With PBEsol, we obtain for 6H-GeC (P63mc) (started as P63mc (form 1)) a bulk modulus B of 186 GPa.

Experiment gives SrScCuS3 (Cmcm) a = 3.832, b = 12.85, c = 9.715 Å (KZrCuS3 type, orthorhombic, single crystal, Cmcm setting, single-crystal XRD, on the paper's own axes). Calculations on SrScCuS3 (Cmcm) with PBEsol yield a D_calc of 4.177 g/cm³, a nearest-neighbor distance averaged over all atoms of 2.443 Å, an a-axis lattice constant of 3.787 Å, a length of lattice vector b of 12.76 Å, a unit-cell parameter c of 9.622 Å and an average distance from the Sc site to its 6 nearest neighbors of 2.598 Å.

Experimentally, AlGaO3 (alloy, R-3c) has a band gap of 6.45 eV (film, XPS energy-loss onset). With LDA, we obtain for monoclinic AlGaO3 (Cm) a theoretical band gap E_g of 3.29 eV.

Calculations on tetragonal InAlP2 (P-4m2) (uniaxial strain ε = +2.4% along [001]) with PBEsol yield a volume per atom of 22.9 Å³/atom.

With r2SCAN, we obtain for trigonal HgZn3S4 (P3m1) (biaxially strained by -1.5% in the (0001) plane) a CBM effective mass of 0.15 m₀.

With PBEsol, we obtain for CuCo (R-3m) (on the lattice of RhCo) (remark: doubtful) a net magnetization of 0.84 μB/atom.

In the lab, LiVS2 (P-3m1) shows a volume of 15.19 Å³/atom (diffraction). With r2SCAN, we obtain for monoclinic lithium vanadium disulfide (LiVS2) (C2/m) a volume per atom of 15.8 Å³/atom.

Calculations on monoclinic CuZr (Cm) (uniaxial strain ε = +1.6% along [100]) with MACE-MPA-0 (machine-learned potential) yield a strain energy per atom of 0.660 meV per atom and a σ (uniaxial, tension positive) of 0.735 GPa.

With rSCAN, we obtain for trigonal silver aluminium telluride (AgAlTe2) (P-3m1) (biaxially strained by +1.5% in the (0001) plane) a density of states within about 0.2 eV of the Fermi energy of 0.098 states/eV per atom.

Experiment gives La2NiO4 (P42/ncm) an ordered moment of 1.7 μB (for Ni, roughly). Calculations on La2NiO4 (Fmmm) with PBE yield a largest local spin magnetic moment μ_spin of 1.261 Bohr magnetons.

Calculations on hexagonal ZrSSe (P6_3mc) (in the MoSSe lattice) with PBE+D3(BJ) yield a nearest-neighbor distance averaged over all atoms of 2.532 Å and an average distance from the Zr site to its 6 nearest neighbors of 2.566 Å.

With HSE06@PBE, we obtain for monoclinic GaAlN2 (Cm) (uniaxial strain ε = -0.5% along [010]) a theoretical band gap E_g of 4.26 eV.